First-principles data

At the DFT (r2SCAN) level, YAu4 in I4/m, no. 87 shows a ΔE_f of -0.62 eV atom⁻¹.

According to PBE0, cubic magnesium dioxide has a computed bandgap energy of 7.34 eV. As measured, MgO2 (Pa-3) has an optical gap of 4.41 eV (nanostructure, UV-Vis absorption).

According to DFT (r2SCAN), Pd3F10 in C2/m, no. 12 has a site magnetic moment (max.) of 0.63 μ_B, a saturation magnetic polarisation J_s of 0.13 T, an absolute spin polarisation at the Fermi level of 95 % and an energy advantage of parallel spin alignment over the best alternative arrangement of 8 meV per magnetic atom.

At the r²SCAN+rVV10 level, CsRb2P in P63mc shows a ρ of 3.39 g/cm3, an energy relative to the most stable decomposition products of 3 meV/atom and an energy of cohesion of 1.81 eV atom⁻¹.

According to DFT (r2SCAN), AlB2-type yttrium diboride has a net magnetization of 0.00 Bohr magnetons per atom.

According to hybrid DFT (HSE06), NaN3 (sodium azide) in R-3m, no. 166 has a computed direct gap E_g^dir of 5.81 eV.

At the DFT (PBE) level, La5Pb3I in P6_3/mcm, no. 193 shows a net magnetization of 0.20 Bohr magnetons per atom.

At the DFT (r2SCAN) level, Ca2Pd3Be in R-3m, no. 166 shows a ρ of 6.46 g/cm3, an energy relative to the most stable decomposition products of 1 meV/atom, an energy of cohesion of 4.01 eV atom⁻¹ and a density of states at the Fermi energy of 0.30 per eV per atom.

According to r²SCAN+U, Fe2Sc3B3O12 in Ia-3d, no. 230 has a bulk elastic modulus of 230 GPa.

At the hybrid DFT (HSE06) level, Ra2CuAlS4 in Fddd, no. 70 shows a net magnetization of 0.00 Bohr magnetons per atom.

At the DFT (r2SCAN) level, BC2N in Pm, no. 6 shows a high-frequency dielectric constant ε_∞ (r2SCAN) of 8.38.

According to hybrid DFT (HSE06), KAsSeS in Cc has a computed bandgap energy of 2.17 eV.

According to r²SCAN+rVV10, Li11Sb2N7 in P1, no. 1 has a mean atomic volume of 10.3 Å³/atom.

At the r²SCAN+rVV10 level, Rb2(OH)Cl in P2_1/m, no. 11 shows a ρ of 3.18 g/cm3, an energy relative to the most stable decomposition products of 12 meV/atom and an energy of cohesion of 3.41 eV atom⁻¹.

At the hybrid DFT (HSE06) level, Pb2PtI6 in P-1, no. 2 shows a computed direct gap E_g^dir of 2.31 eV.

At the DFT (r2SCAN) level, VIr3Ge4 in Pm, no. 6 shows a net magnetization of 0.00 Bohr magnetons per atom.

At the r²SCAN+rVV10 level, BaMg2Bi2 in P-3m1, no. 164 shows a ρ of 5.93 g/cm3, an energy relative to the most stable decomposition products of -98 meV/atom and an energy of cohesion of 2.98 eV atom⁻¹. As measured, it has a density of 5.95 g/cm³ (Al2CaSi2 type, X-ray density).

At the r²SCAN+U level, ScVF6 in R-3 shows a mean atomic volume of 14.1 Å³/atom.

According to PBEsol+DMFT at 600 K with a fixed double counting, V5Ga3 in I4/mcm, no. 140 (double counting: fixed, kelvin: 600) has a spectral weight on magnetic ions normalised to the total at the poorer edge of the DMFT energy gap, assigned 0 if there is no gap or a broad band sets it of 0.0 %.

At the DFT (r2SCAN) level, ordered Cs0.75Li0.25Sn in P-4m2, no. 115 shows a ΔE_f of -0.36 eV atom⁻¹.

At the DFT (PBE) level, TlFeBr3 in Amm2, no. 38 shows a mean atomic volume of 30.4 Å³/atom.

According to DFT (r2SCAN), Os2SiB2 in I4/mmm has an energy relative to the most stable decomposition products of -28 meV/atom and a density of states at the Fermi energy of 0.11 per eV per atom.

At the hybrid DFT (HSE06) level, Rb3Cu2Cl7 in Ccce, no. 68 shows a site magnetic moment (max.) of 0.64 μ_B and a saturation magnetic polarisation J_s of 0.00 T.

At the DFT (r2SCAN) level, Sr8Fe2As2O7 in R-3m, no. 166 shows a ρ of 5.21 g/cm3, an energy relative to the most stable decomposition products of 63 meV/atom, an energy of cohesion of 4.89 eV atom⁻¹ and a density of states at the Fermi energy of 0.12 per eV per atom.

According to DFT (r2SCAN), Na2RaSiO4 in I-42m, no. 121 has a ΔE_f of -2.63 eV atom⁻¹.

At the vdW-DF3-opt2 level, CsNaO in R-3m, no. 166 shows a mean atomic volume of 23.1 Å³/atom.

According to the learned potential PET-MAD, at its own relaxed structure and not DFT's, CuTi2O5 in Cc, no. 9 has a volume V after geometry optimisation with a machine-learned force field of 10.20 Å³/atom, a formation energy from a machine learning potential at its own optimized geometries of -2.597 eV atom⁻¹ and a MLIP energy above competing phases (MLIP-relaxed structures) of 87 meV/atom.

According to r²SCAN+rVV10, FeI3 in C2/m has a ΔE_f of -0.28 eV atom⁻¹.

According to r²SCAN+U, Ni5Mn2O8 in Immm, no. 71 has a ρ of 5.94 g/cm3 and an energy relative to the most stable decomposition products of 34 meV/atom.

According to DFT (r2SCAN), CrPuS3 in Pnma, no. 62 has a site magnetic moment (max.) of 4.76 μ_B, a saturation magnetic polarisation J_s of 0.00 T and an energy advantage of parallel spin alignment over the best alternative arrangement of -2 meV per magnetic atom.

At the DFT (r2SCAN) level, KCaFe4As4 in P4/mmm shows a net magnetization of 0.00 Bohr magnetons per atom.

According to DFT (r2SCAN), Li4CuCl5 in P4/nmm, no. 129 has a ΔE_f of -1.74 eV atom⁻¹.